Computed values

optB88-vdW run on Cu3TaS4 (space group I-42m) (remark: doubtful: it includes the strain energy of another functional's geometry) finished: formation enthalpy = -0.7 eV per atom
PBEsol run on Ti2Mo2CN (space group I-4m2) finished: stiffness matrix element C33 = 233.3 GPa, stiffness matrix element C44 = 90.80 GPa, direction-averaged ωp = 3.408 eV, basal-plane Drude plasma energy ħω_p = 3.511 eV, c-axis Drude plasma frequency = 3.191 eV, directionally averaged resistivity–mean free path product = 11.02 10⁻¹⁶ Ω m²
optB88-vdW run on RbLuS2 (space group R-3m) finished: mean atomic volume = 26 A^3/atom; vs measured: volume = 26.25 Å³/atom (293 K, diffraction)
PET-OMAD-S (machine-learned potential) run on TaC2 (space group P6/mmm) finished: mean atomic volume = 9 A^3/atom